First-principles data

crystal & space group & method & remark & calculated bandgap energy [eV] & experiment \\
\hline
TlAlF4 & P4/mmm & rev-vdW-DF2 & - & 4.29 & - \\
BeB2CN4 & P-6, no. 174 & HSE & - & 3.42 & - \\
Mg2CdV2O8 & P21/c & HSE & - & 5.04 & - \\
BeLi2F4 & Cmcm, no. 63 & HSE & - & 10.56 & - \\
icosahedral boron arsenide (B6As) & - & DD-RSH-CAM with spin-orbit coupling & - & 3.53 & band gap = 3.37 eV (294 K, photoluminescence) \\
NaAsP2O7 & P1 & HSE & - & 5.89 & - \\
AlIn7O12 & I41/acd, no. 142 & HSE & - & 2.65 & - \\
Y3InSe6 & Cmc21 & HSE & - & 2.31 & - \\
Be3As2 & P-1, no. 2 & HSE & - & 1.16 & - \\
KSi2As3 & C2/c, no. 15 & r²SCAN & - & 1.15 & - \\
Ga2TlKTe3 & P2/m, no. 10 & r2SCAN+rVV10 & - & 0.67 & - \\
molybdomenite (PbSeO3) & - & DD-RSH-CAM with spin-orbit coupling & - & 4.79 & band gap = 3.17 eV \\
Gd2MgSiO6 & P21/c & HSE & - & 6.92 & - \\
DyNaS2 & R-3m, no. 166 & HSE & 4f levels left out & 3.16 & - \\
Ga2CdGeAs4 & P2221, no. 17 & HSE & - & 0.49 & - \\
BiLaO4 & C2/c, no. 15 & HSE & - & 2.68 & - \\
BeB2S4 & P42/m, no. 84 & HSE & - & 3.73 & - \\
Au2Pd15La2 & R-3m, no. 166 & r²SCAN & - & 0.00 & - \\
AlCsSeS & Cc, no. 9 & HSE & - & 4.12 & - \\
Hg2SiP2S & I-4m2 & r²SCAN & - & 0.00 & - \\
BaB2N2F2 & P-3, no. 147 & r2SCAN+rVV10 & - & 4.95 & - \\
ZnMgO2 & P3m1, no. 156 & HSE & - & 3.54 & Mg0.5Zn0.5O (alloy): band gap = 4.5 eV (film) \\
alpha-MnSe & - & HSE & - & 2.31 & band gap = 2.5 eV (NaCl type) \\
tetragonal V2O5P & - & r²SCAN & - & 0.00 & V2O5P (C2/c): band gap = 0.48 eV (thermal activation of resistivity) \\